Relaxed structures from a DFT study of interstitial B in GaAs (F-43m)

They can include metastable forms and reference structures, such as a clean host or a free molecule. Learned potentials proposed many of the starting structures, and made any amorphous part.

A periodic cell (As27BGa27, atomic moments summing to 0.6 μB), relaxed in r2SCAN with forces of up to 0.12 eV/Å left:
55
Lattice="-8.502 0 8.502 0 8.502 8.502 -8.502 8.502 0" pbc="T T T"
B -7.393 7.893 0.542
Ga -7.932 6.453 2.01
Ga -8.525 11.236 2.799
Ga -5.713 2.883 2.852
As -4.234 4.26 4.245
As -7.082 7.116 4.214
As -9.963 9.883 4.244
Ga -5.716 5.649 5.617
Ga -5.675 0.07 5.69
Ga -2.808 2.867 5.667
Ga -8.523 8.483 5.651
Ga -2.9 8.486 5.663
Ga -5.689 11.324 5.663
Ga -8.479 14.231 5.774
As -7.119 4.236 7.053
As -9.941 7.065 7.055
As -4.33 7.072 7.067
As -12.704 9.936 7.081
As -7.125 9.919 7.071
As -9.938 12.79 7.128
Ga -5.702 2.797 8.441
Ga -13.981 5.566 8.479
Ga -3.028 5.57 8.493
Ga -8.516 5.664 8.474
Ga -11.293 8.51 8.511
Ga -5.728 8.499 8.502
Ga -2.896 11.346 8.522
Ga -8.506 11.354 8.512
Ga -0.864 8.435 8.625
As -7.032 12.786 9.846
As -9.899 4.214 9.908
As -12.663 7.067 9.944
As -7.127 7.078 9.926
As -15.489 9.766 9.859
As -4.33 9.936 9.931
As -9.924 9.961 9.944
As -12.861 12.656 9.949
As -10.325 15.377 10.171
Ga -5.732 5.644 11.341
Ga -8.509 8.534 11.344
Ga -11.262 5.656 11.365
Ga -14.037 8.498 11.428
Ga -11.277 11.423 11.404
Ga -3.057 8.525 11.46
As -9.808 12.918 12.594
As -9.888 7.108 12.803
As -12.711 9.977 12.762
As -7.116 9.958 12.773
As -15.641 12.726 12.771
As -12.872 15.547 12.837
Ga -8.582 11.443 14.067
Ga -11.279 14.109 14.079
As -10.027 10.005 15.516
As -12.689 12.714 15.505
As -15.392 15.632 15.721

A periodic cell (As27BGa27, atomic moments summing to 0.6 μB), relaxed in r2SCAN with forces of up to 0.37 eV/Å left:
55
Lattice="-8.502 0 8.502 0 8.502 8.502 -8.502 8.502 0" pbc="T T T"
Ga -2.854 2.847 0.006
Ga -5.687 5.688 0.009
Ga -5.678 2.848 2.84
Ga -5.598 8.447 2.854
Ga -8.583 11.232 2.851
As -4.254 4.28 4.236
As -7.138 7.131 4.214
As -9.986 9.918 4.286
Ga -2.797 2.88 5.623
Ga -5.676 5.731 5.613
Ga -8.483 2.812 5.693
Ga -14.204 8.518 5.726
Ga -8.545 8.523 5.682
Ga -5.698 11.355 5.663
As -7.074 4.306 7.05
As -12.638 9.951 6.997
As -9.916 7.062 7.099
As -4.264 7.106 7.079
As -7.106 9.928 7.083
As -9.915 12.782 7.079
Ga -5.349 3.123 8.297
Ga -8.493 5.663 8.529
Ga -2.832 5.694 8.488
Ga -11.327 8.494 8.509
Ga -5.682 8.524 8.503
Ga -8.519 11.352 8.499
Ga -8.632 16.993 8.64
As -14.699 9.571 9.223
As -9.896 4.216 9.921
As -12.69 7.017 9.946
As -7.088 7.103 9.923
As -9.915 9.922 9.921
As -4.263 9.925 9.932
As -7.098 12.758 9.923
As -12.689 12.847 9.99
As -10.007 15.537 9.987
B -16.291 9.786 10.194
Ga -11.278 5.636 11.334
Ga -11.319 11.328 11.348
Ga -8.529 14.14 11.345
Ga -5.721 5.68 11.368
Ga -8.513 8.506 11.35
Ga -2.898 8.494 11.386
As -15.64 12.707 12.716
As -9.912 7.083 12.772
As -12.759 9.938 12.762
As -7.081 9.918 12.761
As -9.919 12.738 12.797
As -12.807 15.577 12.805
Ga -11.332 8.513 14.174
Ga -16.97 14.175 14.178
Ga -11.359 14.163 14.191
As -9.925 9.925 15.616
As -12.784 12.754 15.599
As -15.653 15.621 15.653
